With HLE16, we obtain for CuPS3 in P42/mnm a computed band gap of 1.65 eV. In the lab, it shows a band gap of 2.2 eV (298 K, UV-vis diffuse reflectance).
With OFR2, we obtain for WC-type ruthenium monoboride (under uniaxial strain of +0.8% in the [11-20] direction) a computed band gap of 0.00 eV.
With HSE06, we obtain for rhombohedral manganese germanide (Mn5Ge) in No. 155 (remark: not the ground state) a computed band gap of 0.00 eV.
With rev-vdW-DF2, we obtain for rhombohedral GeSbTe3 in No. 160 ((0001) biaxial strain, ε∥ = +4.5%, ε⊥ = 0) a computed band gap of 0.00 eV.